Calculated properties

the Bethe-Salpeter equation (on r2SCAN's bands) predicts that CsLiO [P4/nmm] (gap: G0W0) has a binding energy of the lowest singlet exciton by the Bethe-Salpeter equation of 0.386 eV, a height of the first bright exciton above the lowest singlet of 0.000 meV, a separation of the lowest singlet from the first that isn't dark of 0.000 meV, a total oscillator strength of the first bright exciton of 0.53 per nm³, a best-polarised oscillator strength of the first bright exciton of 0.8 per nm³ and a height of the lowest singlet exciton above the lowest triplet of 10.8 meV.
the Bethe-Salpeter equation (on r2SCAN's bands) gives TiGe₃Si₈N₁₆ [Pm] a binding energy of the lowest singlet exciton by the Bethe-Salpeter equation of 0.631 eV, a separation of the lowest singlet from the first that isn't dark of 0.000 meV and a height of the lowest singlet exciton above the lowest triplet of 36.9 meV.
the Bethe-Salpeter equation (on r2SCAN's bands) gives α-Ga₂O₃ [R-3c] (gap: G0W0) a binding energy of the lowest singlet exciton by the Bethe-Salpeter equation of 0.241 eV, a height of the first bright exciton above the lowest singlet of 0.000 meV, a separation of the lowest singlet from the first that isn't dark of 0.000 meV, a total oscillator strength of the first bright exciton of 0.67 per nm³, a best-polarised oscillator strength of the first bright exciton of 1.0 per nm³ and a height of the lowest singlet exciton above the lowest triplet of 19.1 meV. When it is measured, the exciton binding is 0.11 eV (from a fit to a strongly broadened absorption onset, by optical absorption and ellipsometry).
the Bethe-Salpeter equation (on r2SCAN's bands) gives Si₉C₉F [P-3m1] (gap: HSE06) a binding energy of the lowest singlet exciton by the Bethe-Salpeter equation of 0.244 eV, a separation of the lowest singlet from the first that isn't dark of 41 meV and a height of the lowest singlet exciton above the lowest triplet of 16.0 meV.
the Bethe-Salpeter equation (on r2SCAN's bands) predicts that NaAg₃Bi₃AuCr₁₆O₅₆ [I4] (gap: HSE06) has a binding energy of the lowest singlet exciton by the Bethe-Salpeter equation of 0.451 eV and a height of the lowest singlet exciton above the lowest triplet of 16.1 meV.
the Bethe-Salpeter equation (on r2SCAN's bands) gives Sn₃SiO₄(PO₄)₂ [P1] (gap: HSE06) a binding energy of the lowest singlet exciton by the Bethe-Salpeter equation of 0.935 eV, a height of the first bright exciton above the lowest singlet of 0.000 meV, a separation of the lowest singlet from the first that isn't dark of 0.000 meV, a total oscillator strength of the first bright exciton of 0.40 per nm³, a best-polarised oscillator strength of the first bright exciton of 1.2 per nm³ and a height of the lowest singlet exciton above the lowest triplet of 1443.4 meV.
the Bethe-Salpeter equation (on r2SCAN's bands) predicts that TaO₂F [Imma] has a binding energy of the lowest singlet exciton by the Bethe-Salpeter equation of 0.661 eV, a height of the first bright exciton above the lowest singlet of 301 meV, a separation of the lowest singlet from the first that isn't dark of 72 meV, a total oscillator strength of the first bright exciton of 1.25 per nm³, a best-polarised oscillator strength of the first bright exciton of 3.7 per nm³ and a height of the lowest singlet exciton above the lowest triplet of 8.6 meV.
the Bethe-Salpeter equation (on r2SCAN's bands) gives Ba₃AgTeO₆F [P2₁/m] (gap: HSE06) a binding energy of the lowest singlet exciton by the Bethe-Salpeter equation of 0.423 eV and a separation of the lowest singlet from the first that isn't dark of 423 meV.
the Bethe-Salpeter equation (on r2SCAN's bands) predicts that Ca₃SbBO₃ [P6₃/mmc] (gap: HSE06) has a binding energy of the lowest singlet exciton by the Bethe-Salpeter equation of 0.619 eV, a height of the first bright exciton above the lowest singlet of 139 meV, a separation of the lowest singlet from the first that isn't dark of 139 meV, a total oscillator strength of the first bright exciton of 4.07 per nm³, a best-polarised oscillator strength of the first bright exciton of 6.1 per nm³ and a height of the lowest singlet exciton above the lowest triplet of 113.0 meV.
the Bethe-Salpeter equation (on r2SCAN's bands) predicts that Y₃BiO₆ [Ia-3] (gap: HSE06) has a binding energy of the lowest singlet exciton by the Bethe-Salpeter equation of 0.425 eV, a separation of the lowest singlet from the first that isn't dark of 0.000 meV and a height of the lowest singlet exciton above the lowest triplet of 542.6 meV.
the Bethe-Salpeter equation (on r2SCAN's bands) gives CsGaSe₂ [C2/c] (gap: HSE06) a binding energy of the lowest singlet exciton by the Bethe-Salpeter equation of 0.999 eV, a height of the first bright exciton above the lowest singlet of 790 meV, a separation of the lowest singlet from the first that isn't dark of 490 meV, a total oscillator strength of the first bright exciton of 0.80 per nm³, a best-polarised oscillator strength of the first bright exciton of 2.4 per nm³ and a height of the lowest singlet exciton above the lowest triplet of 186.9 meV.
the Bethe-Salpeter equation (on r2SCAN's bands) gives TlCuMg17Cd5S24 [P1] a binding energy of the lowest singlet exciton by the Bethe-Salpeter equation of 0.731 eV and a height of the lowest singlet exciton above the lowest triplet of 113.2 meV.
the Bethe-Salpeter equation (on r2SCAN's bands) predicts that BeSiO₃ [Ibam] (gap: HSE06) has a binding energy of the lowest singlet exciton by the Bethe-Salpeter equation of 0.999 eV, a height of the first bright exciton above the lowest singlet of 505 meV, a separation of the lowest singlet from the first that isn't dark of 505 meV, a total oscillator strength of the first bright exciton of 0.39 per nm³, a best-polarised oscillator strength of the first bright exciton of 1.2 per nm³ and a height of the lowest singlet exciton above the lowest triplet of 193.5 meV.
the Bethe-Salpeter equation (on r2SCAN's bands) gives B2SeS [P21/m] a binding energy of the lowest singlet exciton by the Bethe-Salpeter equation of 0.336 eV, a height of the first bright exciton above the lowest singlet of 0.000 meV, a separation of the lowest singlet from the first that isn't dark of 0.000 meV, a total oscillator strength of the first bright exciton of 0.10 per nm³, a best-polarised oscillator strength of the first bright exciton of 0.3 per nm³ and a height of the lowest singlet exciton above the lowest triplet of 66.9 meV.
the Bethe-Salpeter equation (on r2SCAN's bands) predicts that BiBO₃ [P2₁3] has a binding energy of the lowest singlet exciton by the Bethe-Salpeter equation of 1.528 eV, a height of the first bright exciton above the lowest singlet of 0.000 meV, a separation of the lowest singlet from the first that isn't dark of 0.000 meV, a total oscillator strength of the first bright exciton of 6.17 per nm³, a best-polarised oscillator strength of the first bright exciton of 6.2 per nm³ and a height of the lowest singlet exciton above the lowest triplet of 496.8 meV.
the Bethe-Salpeter equation (on r2SCAN's bands) predicts that K₁₅N₁₆O₁₆ClF₃₂ [P1] has a binding energy of the lowest singlet exciton by the Bethe-Salpeter equation of 2.500 eV and a height of the lowest singlet exciton above the lowest triplet of 1356.1 meV.